Calculated properties

1. MoAl5 (No. 182): DFT (LDA) D(E) averaged from about 0.4 eV below to about 0.4 eV above E_F 0.194 states/eV per atom
2. ordered CaCd3Si0.5Ge0.5 (No. 99), In replacing Cd (next to 6 Cd, 1 Ge and 1 Si), 16.7% In doping: DFT-PBEsol D(E) averaged from about 0.4 eV below to about 0.4 eV above E_F 0.380 states/eV per atom
3. RhTe2 (Pa-3), As substituting for Te, 1 in 16: DFT (r2SCAN) D(E) averaged from about 0.4 eV below to about 0.4 eV above E_F 0.588 states/eV per atom
4. VFeCo2N (Pmmm): DFT-PBEsol D(E) averaged from about 0.4 eV below to about 0.4 eV above E_F 1.097 states/eV per atom, degree of spin polarisation around E_F -19.79 %, max. atomic spin moment m_s 1.663 μ_B, energy relative to the composition-weighted average of VFe3N and VCo3N in their P4/mmm forms -17.14 meV/atom
5. Li3YBi2 (No. 164): SCAN D(E) averaged from about 0.4 eV below to about 0.4 eV above E_F 0.073 states/eV per atom
6. ordered Ni3Ge0.5Si0.5 (No. 123), Al replacing Ni (next to 8 Ni and 4 Si), 4.17% Al doping: DFT-PBEsol D(E) averaged from about 0.4 eV below to about 0.4 eV above E_F 0.504 states/eV per atom
7. ordered Ta0.5Nb0.5HfSi2 (No. 47): DFT (r2SCAN) D(E) averaged from about 0.4 eV below to about 0.4 eV above E_F 0.459 states/eV per atom
8. Ge3C2S2 (No. 143), Cl replacing S (3-fold site), 1/8 substitution: DFT (LDA) D(E) averaged from about 0.4 eV below to about 0.4 eV above E_F 0.248 states/eV per atom
9. InSb (No. 63): DFT-PBE D(E) averaged from about 0.4 eV below to about 0.4 eV above E_F 0.408 states/eV per atom
10. Ru3Ni2Si10 (No. 71): r²SCAN+rVV10 D(E) averaged from about 0.4 eV below to about 0.4 eV above E_F 0.385 states/eV per atom
11. WMn2Sn (No. 225): DFT-PBEsol D(E) averaged from about 0.4 eV below to about 0.4 eV above E_F 0.554 states/eV per atom
12. GePbCSn (No. 160), Ga replacing Ge, 14.3% Ga doping: DFT (r2SCAN) D(E) averaged from about 0.4 eV below to about 0.4 eV above E_F 0.213 states/eV per atom
13. CuGaGe2O6 (No. 146), neutral Ge vacancy (site 1 of 2), 40 atoms per supercell: DFT (LDA) (remark: doubtful) D(E) averaged from about 0.4 eV below to about 0.4 eV above E_F 0.288 states/eV per atom
14. cubic TiC, neutral Ti vacancy, 32 atoms per supercell: DFT-PBE D(E) averaged from about 0.4 eV below to about 0.4 eV above E_F 0.242 states/eV per atom
15. TiSeTe (No. 164), neutral Ti vacancy, 24-atom supercell, +1% in-plane biaxial strain, (0001)-oriented in the ordered crystal's frame: PBE+D3(BJ) D(E) averaged from about 0.4 eV below to about 0.4 eV above E_F 0.621 states/eV per atom
16. NaCu2 (Fd-3m), neutral Na vacancy, 48-atom cell: DFT (r2SCAN) D(E) averaged from about 0.4 eV below to about 0.4 eV above E_F 0.262 states/eV per atom
17. Ti3Sn (No. 221), neutral Ti-on-Sn antisite defect, 32 atoms per supercell: DFT (r2SCAN) D(E) averaged from about 0.4 eV below to about 0.4 eV above E_F 1.300 states/eV per atom
18. NbMoSe4 (No. 187): DFT-PBEsol D(E) averaged from about 0.4 eV below to about 0.4 eV above E_F 0.392 states/eV per atom
19. Mg2In (P-62m): r²SCAN+D3(BJ) D(E) averaged from about 0.4 eV below to about 0.4 eV above E_F 0.343 states/eV per atom
20. MnGa4 (No. 166): DFT-PBE D(E) averaged from about 0.4 eV below to about 0.4 eV above E_F 0.348 states/eV per atom, max. atomic spin moment m_s 1.260 μ_B [lab value: MnGa4 (Im-3m): ordered moment = 0.8 μB (for Mn, at 1.5 K, by neutron powder diffraction, on a polycrystal)]
21. Ni3IrSi4 (Pm), neutral Ir-on-Ni antisite (site 2 of 3), 32-atom cell: DFT-PBEsol D(E) averaged from about 0.4 eV below to about 0.4 eV above E_F 0.277 states/eV per atom
22. SnGeSi (P3m1): SCAN D(E) averaged from about 0.4 eV below to about 0.4 eV above E_F 0.062 states/eV per atom
23. beta-LiAl (Fd-3m): DFT-PBEsol D(E) averaged from about 0.4 eV below to about 0.4 eV above E_F 0.167 states/eV per atom
24. CsB3C5 (No. 38), neutral C-on-B antisite defect (next to 2 B and 1 C), 36 atoms per supercell: DFT (LDA) (remark: doubtful) D(E) averaged from about 0.4 eV below to about 0.4 eV above E_F 0.145 states/eV per atom